{"formula": "Nb2Co7", "case": "film, in (001) orientation,, approximately 12 Å thick", "xc": "DFT-HSE06", "electronic DOS in a window of about ±0.2 eV centered on the Fermi energy [states/eV per atom]": 0.368, "spin polarization P close to the Fermi level [%]": 3.52, "highest spin magnetic moment among all atomic sites [μB]": 1.950}
{"formula": "Y4Au5In", "sg": "P4/mmm", "xc": "HSE03", "electronic DOS in a window of about ±0.2 eV centered on the Fermi energy [states/eV per atom]": 0.514}
{"formula": "Mg8Bi", "sg": "I4/mmm", "case": "(100) surface, 14.6 Å film", "xc": "DFT-r2SCAN", "electronic DOS in a window of about ±0.2 eV centered on the Fermi energy [states/eV per atom]": 0.386}
{"formula": "(10-10) In2Sn7 surface", "sg": "P-31m", "case": "19.7-Å-thick slab", "xc": "DFT-r2SCAN", "remark": "doubtful: this method may have relaxed the cell to another structure than the given one", "electronic DOS in a window of about ±0.2 eV centered on the Fermi energy [states/eV per atom]": 0.480}
{"formula": "(10-10) Nb6CN2 surface", "sg": "P-31m", "case": "13.8-Å-thick slab", "xc": "DFT-PBEsol", "electronic DOS in a window of about ±0.2 eV centered on the Fermi energy [states/eV per atom]": 0.609}
{"formula": "(1 0 0) Nb2CoSi2 surface", "sg": "C2/m", "case": "8.4-Å-thick slab", "xc": "vdW-DF3-opt1", "electronic DOS in a window of about ±0.2 eV centered on the Fermi energy [states/eV per atom]": 0.675}
{"formula": "Cu2HgGeSe2Te2", "sg": "Fmm2", "xc": "r2SCAN+SOC", "electronic DOS in a window of about ±0.2 eV centered on the Fermi energy [states/eV per atom]": 0.057}
{"formula": "Y2ScRh3", "case": "film, in (010) orientation,, thickness ≈ 14 Å, indexed as {110} in the underlying cubic cell, Pt substituted for the outermost Rh", "xc": "BEEF-vdW", "remark": "doubtful", "electronic DOS in a window of about ±0.2 eV centered on the Fermi energy [states/eV per atom]": 0.467}
{"formula": "(11-20) SrLaPt2As2 surface", "sg": "P-3m1", "case": "4.3-Å-thick slab", "xc": "DFT-HSE06", "electronic DOS in a window of about ±0.2 eV centered on the Fermi energy [states/eV per atom]": 0.240}
{"formula": "CaCo2As2", "sg": "P4/nmm", "experiment": "CaCo2As2 (I4/mmm): ordered moment 0.37 μB (for Co, 10 K, saturation magnetisation)", "xc": "DFT (LDA)", "electronic DOS in a window of about ±0.2 eV centered on the Fermi energy [states/eV per atom]": 0.669, "spin polarization P close to the Fermi level [%]": 9.31, "highest spin magnetic moment among all atomic sites [μB]": 0.449}
{"formula": "(0 1 0) TiAl5 surface", "sg": "C2/m", "case": "4.3-Å-thick slab", "xc": "DFT-PBEsol", "electronic DOS in a window of about ±0.2 eV centered on the Fermi energy [states/eV per atom]": 0.445}
{"formula": "(0 1 0) Sc3SiTe2 surface", "sg": "C2/m", "case": "12.0-Å-thick slab", "xc": "DFT-PBEsol", "electronic DOS in a window of about ±0.2 eV centered on the Fermi energy [states/eV per atom]": 0.607}
{"formula": "(0 1 0) CaPtSi surface", "sg": "Pnma", "case": "8.7-Å-thick slab", "xc": "HSE12", "electronic DOS in a window of about ±0.2 eV centered on the Fermi energy [states/eV per atom]": 0.297}
{"formula": "Ni3P", "case": "film, in (001) orientation,, ≈10 Å thick, Ni → Co substitution at the outermost Ni sites", "xc": "HISS", "electronic DOS in a window of about ±0.2 eV centered on the Fermi energy [states/eV per atom]": 0.220, "spin polarization P close to the Fermi level [%]": 7.26, "highest spin magnetic moment among all atomic sites [μB]": 1.850}
{"formula": "(10-10) NiCuAl4 surface", "sg": "P-3m1", "case": "9.8-Å-thick slab", "xc": "MS0", "electronic DOS in a window of about ±0.2 eV centered on the Fermi energy [states/eV per atom]": 0.395}
{"formula": "Ta4Mo", "sg": "I4/mmm", "xc": "rMS-RPBEl", "electronic DOS in a window of about ±0.2 eV centered on the Fermi energy [states/eV per atom]": 1.151}
{"formula": "(1 1 0) RuPdGa2 surface", "sg": "P4/mmm", "case": "10.8-Å-thick slab", "xc": "DFT (LDA)", "remark": "doubtful", "electronic DOS in a window of about ±0.2 eV centered on the Fermi energy [states/eV per atom]": 0.467}
{"formula": "PtTa2S2Se4", "sg": "C2/m", "xc": "DFT (LDA)", "electronic DOS in a window of about ±0.2 eV centered on the Fermi energy [states/eV per atom]": 0.170}
{"formula": "(0 0 1) PtAg8 surface", "sg": "I4/mmm", "case": "4.0-Å-thick slab", "xc": "SOGGA", "remark": "doubtful", "electronic DOS in a window of about ±0.2 eV centered on the Fermi energy [states/eV per atom]": 0.283}
{"formula": "NbGeTe4", "sg": "Cmc21", "case": "sheet, 1 layer", "xc": "r2SCAN+D3(BJ)", "electronic DOS in a window of about ±0.2 eV centered on the Fermi energy [states/eV per atom]": 0.430}
{"formula": "(1 0 0) Pd8SbSe2 surface", "sg": "C2/m", "case": "20.9-Å-thick slab", "xc": "DFT-HSE06", "electronic DOS in a window of about ±0.2 eV centered on the Fermi energy [states/eV per atom]": 0.315}
{"formula": "(1 0 0) La3Co2Si2N3 surface", "sg": "I4/mmm", "case": "3.8-Å-thick slab", "xc": "DFT-r2SCAN", "remark": "doubtful", "electronic DOS in a window of about ±0.2 eV centered on the Fermi energy [states/eV per atom]": 0.459}
{"formula": "Ru5Rh", "case": "film, in (100) orientation,, ~12 Å thick ({10-11} of the parent hexagonal lattice), outermost Ru replaced by Co", "xc": "DFT-PBEsol", "electronic DOS in a window of about ±0.2 eV centered on the Fermi energy [states/eV per atom]": 1.176, "spin polarization P close to the Fermi level [%]": -4.63, "highest spin magnetic moment among all atomic sites [μB]": 1.420}
{"formula": "(1 0 0) AuAgIn surface", "sg": "P4/nmm", "case": "8.9-Å-thick slab", "xc": "BEEF-vdW", "remark": "doubtful", "electronic DOS in a window of about ±0.2 eV centered on the Fermi energy [states/eV per atom]": 0.327}
{"formula": "IrCo2Al4", "sg": "R-3m", "xc": "vdW-DF", "electronic DOS in a window of about ±0.2 eV centered on the Fermi energy [states/eV per atom]": 0.647}
{"formula": "(0001) Mg6Ir2Ag surface", "sg": "P-3m1", "case": "8.5-Å-thick slab", "xc": "DFT-PBEsol", "electronic DOS in a window of about ±0.2 eV centered on the Fermi energy [states/eV per atom]": 0.354}
{"formula": "ScAsTe", "sg": "P4/nmm", "xc": "DFT-HSE06", "electronic DOS in a window of about ±0.2 eV centered on the Fermi energy [states/eV per atom]": 0.297}
{"formula": "GeSbTe3", "sg": "R3m", "case": "2D sheet, layer count 3", "xc": "r2SCAN-L", "electronic DOS in a window of about ±0.2 eV centered on the Fermi energy [states/eV per atom]": 0.497}
{"formula": "(1 0 0) RbK2PtO4 surface", "sg": "I-4m2", "case": "15.8-Å-thick slab", "xc": "DFT-PBEsol", "electronic DOS in a window of about ±0.2 eV centered on the Fermi energy [states/eV per atom]": 1.498}
{"formula": "Zr2NbAg", "case": "film, in (110) orientation,, ≈7 Å thick, Ag → Cd substitution at the outermost Ag sites", "xc": "WC", "electronic DOS in a window of about ±0.2 eV centered on the Fermi energy [states/eV per atom]": 1.244}
{"formula": "TaRh2", "sg": "Cmcm", "case": "(001) surface, 9.7 Å film", "xc": "DFT-r2SCAN", "electronic DOS in a window of about ±0.2 eV centered on the Fermi energy [states/eV per atom]": 0.648}
{"formula": "AuAl", "sg": "P4/nmm", "xc": "DFT (LDA)", "electronic DOS in a window of about ±0.2 eV centered on the Fermi energy [states/eV per atom]": 0.280, "mean Fermi speed [10⁵ m/s]": 8.163}